WMoSTe3 (P-3m1), neutral W vacancy, 36-atom cell by r2SCAN+rVV10 (remark: doubtful) → total magnetic moment per cell 0.500 μ_B, largest atomic spin magnetic moment 0.046 μ_B
TlBiSeTe(11-20) surface (R3m), d_slab = 8.7 Å by HSE06@PBE → E_vac − E_CBM 3.53 eV
titanium monosilicide (TiSi) (Cmmm), (100) slab, d_slab = 7.2 Å by r2SCAN+rVV10 (remark: doubtful: it includes the strain energy of another functional's geometry) → surface formation energy 1.85 J/m^2
ordered PbSe0.5S0.5, atomically thin sheet by GGA-PBE → electron band mass 0.15 mₑ
ordered Ge0.25Si0.75(11-20) surface (P3m1), H-terminated 3.9 Å slab by MACE-MPA-0 (machine-learned potential) → γ (relative to bulk and molecular H2) 0.044 J/m^2
ordered GaSe0.5S0.5 (P-6m2) by PBE+D3(BJ) → mean distance to the closest neighbouring atom 2.417 Å, unit-cell parameter a 3.695 Å, mean Ga–neighbor distance (4 nearest neighbors) 2.428 Å
δ′-NbN (P63/mmc), (11-20) surface, 4.5 Å film by r²SCAN → surface formation energy 2.78 J/m^2
anatase hafnium dioxide, neutral O-site vacancy, 30-atom host supercell, Hf-rich regime by rSCAN (remark: doubtful: it includes the strain energy of another functional's geometry) → formation energy E_f 1.31 eV
TiW7 (Cmmm), Ta substituting for W (site 1 of 4), 14.3% Ta by GGA-PBEsol → DOS within ~0.4 eV of E_F 0.663 states/eV per atom
Pt2Ga3, (0001)-oriented film, slab thickness of about 10 Å by RPBE → work function φ 4.05 eV
FeNiB2(010) surface (Pmn21), d_slab = 5.1 Å by DFT-LDA → work function φ 4.86 eV
nickel (Ni), (10-10)-oriented film, ≈9 Å thick, Ni → Cu substitution at the outermost Ni sites by GGA-PBE → DOS within ~0.2 eV of E_F 1.620 states/eV per atom, degree of spin polarisation around E_F -75.86 %, largest atomic spin magnetic moment 0.646 μ_B
zinc-blende gallium(III) nitride(110) surface (F-43m), d_slab = 14.6 Å by HSE06@PBE → calculated VBM–CBM gap 2.82 eV; vs measured: bulk GaN (zincblende, F-43m): band gap = 3.3 eV (0 K, direct)
wurtzite magnesium telluride (P63mc), neutral O interstitial, 36-atom host supercell, Mg-rich regime by LAK (remark: doubtful: it includes the strain energy of another functional's geometry) → formation energy E_f -1.44 eV
ordered TiGa0.5Al0.5 (Pmmm) by GGA-PBEsol → DOS within ~0.2 eV of E_F 0.842 states/eV per atom, mean Fermi speed 3.198 10⁵ m/s
HfGeO4 (Cmmm), (100) surface, 6.6 Å film by optB88-vdW → calculated smallest direct gap 1.402 eV
gallia (Ga2O3), (100)-oriented film, slab thickness of about 12 Å by HSE06+D3(BJ) → calculated smallest direct gap 4.051 eV
aluminium oxide (Al2O3), (0001)-oriented film, ≈9 Å thick, Al → Ga substitution at the outermost Al sites by GGA-PBEsol → IP 6.37 eV
chalcopyrite zinc tin phosphide(110) surface (I-42d), d_slab = 8.0 Å by rev-vdW-DF2 → IP 5.31 eV; vs measured: ZnSnP2 (I-42d): ionisation energy = 5.2 eV
ordered InSe0.5S0.5 (P3m1), atomically thin sheet, thickness 1 layer by GGA-PBE → calculated smallest direct gap 1.860 eV
hcp Pd (P63/mmc), (10-10) surface, 7.1 Å film by r²SCAN → surface formation energy 1.52 J/m^2; vs measured: Pd (fcc, Fm-3m): mean surface energy = 2.1 J/m²
TiTaSi4(010) surface (Amm2), d_slab = 7.1 Å by AM05 → calculated VBM–CBM gap 0.00 eV
Pt2CuAl (P4/mmm), Pb substituting for Pt, 1 in 16 by DFT-LDA → DOS within ~0.4 eV of E_F 0.263 states/eV per atom
CaMnSi(100) surface (P4/nmm), d_slab = 7.8 Å by GGA-PBEsol → DOS within ~0.2 eV of E_F 0.592 states/eV per atom, degree of spin polarisation around E_F 6.34 %, largest atomic spin magnetic moment 2.424 μ_B